{"formula": "Al4InPSb4", "sg": "I-4", "xc": "PBEsol", "volume per atom [Å^3/atom]": 27.9}
{"formula": "CrNb3", "sg": "P4/mmm", "xc": "PBEsol", "volume per atom [Å^3/atom]": 15.9}
{"formula": "Co4RhNb", "sg": "F-43m", "case": "all spins aligned parallel", "xc": "AM05", "volume per atom [Å^3/atom]": 11.9}
{"formula": "laitakarite (Bi4Se3)", "case": "+2% biaxial strain parallel to (10-10)", "xc": "rVV10", "volume per atom [Å^3/atom]": 32.5, "measured": "unstrained Bi4Se3 (R-3m): volume = 30.08 Å³/atom (diffraction)"}
{"formula": "C6H4BCl3N2Se", "sg": "C2/m", "xc": "r2SCAN+rVV10", "volume per atom [Å^3/atom]": 14.0, "measured": "volume = 14.43 Å³/atom (296 K, diffraction)"}
{"formula": "In5NiMn4", "sg": "P4/mmm", "xc": "PBEsol", "volume per atom [Å^3/atom]": 16.1}
{"formula": "C13H6F4O4Se", "sg": "P212121", "xc": "LDA", "volume per atom [Å^3/atom]": 9.6}
{"formula": "Ni5GaSe2", "sg": "I4/mmm", "xc": "rVV10", "volume per atom [Å^3/atom]": 15.2}
{"formula": "Fe2YC2", "sg": "I4/mmm", "xc": "optPBE-vdW", "volume per atom [Å^3/atom]": 11.4}
{"formula": "SnLi7", "sg": "P-1", "xc": "PBEsol", "volume per atom [Å^3/atom]": 18.4}
{"formula": "RuRbO2", "sg": "C2/c", "case": "1.5 GPa", "xc": "PBEsol", "volume per atom [Å^3/atom]": 18.6}
{"formula": "WMnSrO6", "sg": "P312", "xc": "r²SCAN", "volume per atom [Å^3/atom]": 13.4}